Calculations on orthorhombic Be4Si2O7(OH)2 (space group Cmc21, no. 36) with rVV10 yield an a-axis lattice constant of 8.761 angstrom, a b-axis lattice constant of 15.286 angstrom and a c-axis length of 4.609 angstrom. In experiments on Be4Si2O7(OH)2 (Cmc21), a = 8.713, b = 15.268, c = 4.568 Å (diffraction, on the paper's own axes).
With r2SCAN+U, we obtain for orthorhombic Ba2YCu3O7 an isotropic shear modulus of 64.0 GPa, an effective isotropic Young modulus Y of 163 GPa, a Poisson coefficient ν in the isotropic approximation of 0.276, an elastic tensor component C11 of 235 GPa, an elastic tensor component C12 of 121 GPa and an elastic tensor component C13 of 59.9 GPa. When it is measured, the shear modulus is 63.1 GPa (corrected for porosity, extrapolated to 0 K, by ultrasonic pulse-echo measurement, on a polycrystal), the Young's modulus is 182 GPa (orthorhombic, 300 K, self-flux grown, AFM force spectroscopy) and the Poisson's ratio is 0.26 (nominal oxygen content).
Calculations on spessartine (Mn3Al2Si3O12) with PBE0 yield an elastic tensor component C33 of 304 GPa, an elastic tensor component C44 of 91.8 GPa and an elastic tensor component C66 of 91.8 GPa. Experiment gives Mn3Al2Si3O12 (Ia-3d) a C44 of 95.2 GPa (spessartite, garnet, single crystal, 298 K, 95 mol% spessartite).
Calculations on L21 Ni2TiIn with r2SCAN+D4 yield a volume of 14 Å3/atom.
With r2SCAN+rVV10, we obtain for Mn2O3 (space group Pbca) (remark: in its own antiferromagnetic order) a magnetic moment of 0.0 Bohr magnetons per atom.
Calculations on chalcopyrite AgGaS2 (space group I-42d) with HSE06+D3 (remark: the highest of several in any direction) yield a νLO(Γ) of 413 cm-1.
Calculations on cubic Co2TiSi (space group Fm-3m, no. 225) with HSEsol yield a Co spin magnetic moment ms of 1.35 Bohr magnetons and a Ti spin magnetic moment ms of 0.32 Bohr magnetons.
Calculations on tetragonal Tl2TeBr6 (space group P4/mnc, no. 128) with AM05 yield a volume of 35 Å3/atom. When Tl2TeBr6 (P4/mnc) is measured, the volume is 33.10 Å³/atom (diffraction).
With hybrid DFT (HSE06), we obtain for wolframite-type InNbO4 a volume of 12 Å3/atom. When it is measured, the volume is 11.96 Å³/atom (diffraction).
Calculations on K2Te (space group Fm-3m) with r2SCAN+rVV10 yield a theoretical band gap of 2.5 eV.
Calculations on B20 CoSi (space group P213, no. 198) with hybrid DFT (HSE06) yield an elastic tensor component C33 of 342 GPa, an elastic tensor component C44 of 122 GPa and an elastic tensor component C66 of 122 GPa. Experimentally, it has a C44 of 115.9 GPa (single crystal, 300 K).
Calculations on L21 Ni2ZrSn with r2SCAN0 yield an a-axis lattice constant of 6.227 angstrom. In the lab, it shows a = 6.276 Å (diffraction).
With r2SCANh, we obtain for zinc blende CuCl a theoretical band gap of 1.9 eV. In experiments on it, the band gap is 3.4 eV.
With B3LYP, we obtain for chalcopyrite CuAlTe2 (on the r2SCAN+rVV10 structure) a theoretical minimum direct band gap of 2.56 eV. In the lab, it shows a band gap of 2.06 eV (approximate).
With PBE+U, we obtain for Ni3(BO3)2 (space group Pnnm) (remark: of the electrons alone, at long wavelengths) an optical index n of 1.97 and a n_max − n_min of 0.0560.
Calculations on wurtzite GaN (space group P63mc, no. 186) with BLYP (remark: without LO-TO splitting) yield a highest phonon wavenumber at q = 0 (without LO–TO splitting) of 637 cm-1. Measurements on GaN (P63mc) find a highest zone-centre phonon of 692 cm⁻¹ (300 K, inelastic x-ray scattering).
Calculations on hexagonal CeNi2Al3 (space group P6/mmm, no. 191) with vdW-DF2 yield a volume of 17 Å3/atom.
Calculations on orthorhombic Ba4B11O20F (space group Cmc21, no. 36) (on the r2SCAN structure) with G0W0 and the Bethe-Salpeter equation, for the lowest exciton, which may be dark or indirect yield a theoretical Eg^opt of 6.87 eV.
Calculations on Mn5Si3-type Zr5Si3 (space group P63/mcm, no. 193) with r2SCAN0 yield an a-axis lattice constant of 7.971 angstrom and a c-axis length of 5.549 angstrom. Measurements on it find a = 7.903, c = 5.581 Å.
Calculations on tetragonal LaCuOTe (space group P4/nmm, no. 129) (on the r2SCAN structure) with PBEsol-1/2 yield a theoretical minimum direct band gap of 2.24 eV. In the lab, it shows a band gap of 2.3 eV (ZrCuSiAs type, direct).
Calculations on Ca3WO6 (space group P21/c) with DFT (LDA) yield a formation energy per atom of -3.2 eV per atom. In experiments on it, the formation enthalpy is -2933 kJ/mol (298 K).
Calculations on monoclinic Na2CdSnS4 (space group C2, no. 5) (on the r2SCAN+rVV10 structure) with an optimally tuned hybrid with spin-orbit coupling yield a theoretical minimum direct band gap of 3.81 eV.
With r2SCAN+D4, we obtain for monoclinic NaH3Se2O6 (space group P21/c, no. 14) a formation energy per atom of -1.1 eV per atom. Experimentally, NaH3Se2O6 (P21/c) has a formation enthalpy of -1316.6 kJ/mol, or -1.1372 eV/atom (single crystal, 298.15 K, solution/reaction calorimetry).
With r2SCAN-L, we obtain for Heusler Co2TiAl an a-axis lattice constant of 5.851 angstrom. When Co2TiAl (Fm-3m) is measured, a = 5.847 Å.
Calculations on livingstonite (HgSb4S8) with OFR2 yield a volume of 24 Å3/atom. As measured, HgSb4S8 (C2/c) has a volume of 24.64 Å³/atom (diffraction).
With r2SCAN+rVV10, we obtain for hexagonal CsMnBr3 (space group P63/mmc, no. 194) a bulk modulus K of 19 GPa.
Calculations on delafossite CuInO2 (space group R-3m) with BLYP yield a formation energy per atom of -1.2 eV per atom.
Calculations on B2 ScAl (space group Pm-3m) with RPBE yield a volume of 20 Å3/atom.
With PET-OMat (a learned potential that was trained on PBE), at its own relaxed structure and not DFT's, we obtain for C14 HfAl2 (space group P63/mmc) a volume of 17 Å3/atom.
With DFT-PBEsol, we obtain for cubic MnIrSn (space group F-43m, no. 216) (remark: in its own antiferromagnetic order) a magnetic moment of 0.0 Bohr magnetons per atom.
Calculations on tetragonal LiOH (space group P4/nmm, no. 129) with r2SCAN+D3 yield a formation energy per atom of -1.7 eV per atom. Experiment gives it a formation enthalpy of -485 kJ/mol (tetragonal).
Calculations on rhombohedral Na2Mg(CO3)2 (space group R-3, no. 148) with HSEsol yield a volume of 10 Å3/atom. Experiment gives it a volume of 10.52 Å³/atom (diffraction).